rev-vdW-DF2 predicts that rhombohedral Sc₂O₃ [R3̄c] (-3% uniaxial deformation along [11̄00]) has a theoretical smallest direct gap of 4.257 eV. Measurements on unstrained Sc2O3 (cubic, Ia-3) find a band gap of 6.0 eV. DFT-LDA predicts that PbSb2Te4 [R-3m] (remark: doubtful: the gap is so narrow that the bands may be crossed or inverted) has a theoretical smallest direct gap of 0.098 eV. GGA-PBE predicts that InP (sheared by +1.2% between the [110] and [001] axes) has a theoretical smallest direct gap of 0.405 eV. In experiments on unstrained InP (F-43m), the band gap is 1.34 eV (298 K). HSE06@PBE predicts that AlBN2 [Cm] (+0.5% biaxial strain in the (001) plane) has a theoretical smallest direct gap of 4.052 eV. HSE predicts that trigonal ordered Sc₀.₅Ga₀.₅N [P3m1] has a theoretical smallest direct gap of 3.544 eV. HSE06@PBE predicts that 2H-GaAs has a theoretical smallest direct gap of 1.390 eV. Experimentally, GaAs (zincblende, F-43m) has a band gap of 1.42 eV (300 K, spectroscopic ellipsometry). GGA-PBEsol predicts that trigonal AlGaInP₃ [P3m1] (sheared by +1.5% between the [0001] and [112̄0] axes) has a theoretical smallest direct gap of 1.074 eV. WC gives orthorhombic SnCa₃Se₄ [Pmmm] a theoretical smallest direct gap of 1.385 eV. DFT-LDA predicts that orthorhombic GeS [Pnma] ((100)-plane biaxial strain: +1.2%) has a theoretical smallest direct gap of 1.198 eV. Experimentally, unstrained GeS (Pnma) has a smallest direct gap of 1.7 eV (single crystal, 20 K, photoreflectance). r2SCANh gives In3AlSb2P2 [Amm2] (on the lattice of In3AlAs2P2) a theoretical smallest direct gap of 1.042 eV. DFT-LDA predicts that demicheleite-(I) (BiSI) (-3% uniaxial deformation along [100]) has a theoretical smallest direct gap of 1.481 eV. When unstrained BiSI (Pnma) is measured, the smallest direct gap is 1.63 eV (room-temperature photoluminescence peak). r2SCAN0 predicts that orthorhombic Ti₂Ag₂Rb₂PN₃ [Fmm2] has a theoretical smallest direct gap of 1.941 eV. HSE06@PBE gives InGa2AlO6 [R3] a theoretical smallest direct gap of 4.434 eV. PBE0@PBE gives trigonal Al₃P₂As [P3m1] (+1.5% [11̄00] uniaxial strain, lateral dimensions fixed) a theoretical smallest direct gap of 3.080 eV. HSE predicts that defect chalcopyrite In₂CdTe₄ [I4̄] (+1.6% uniaxial deformation along [001]) has a theoretical smallest direct gap of 1.525 eV. In the lab, unstrained In2CdTe4 (I-4) shows a smallest direct gap of 1.25 eV (293 K, unpolarized, optical absorption). HSE predicts that tetragonal PbTiO3 [P4mm] (+1.6% biaxial strain in the (001) plane) has a theoretical smallest direct gap of 3.188 eV.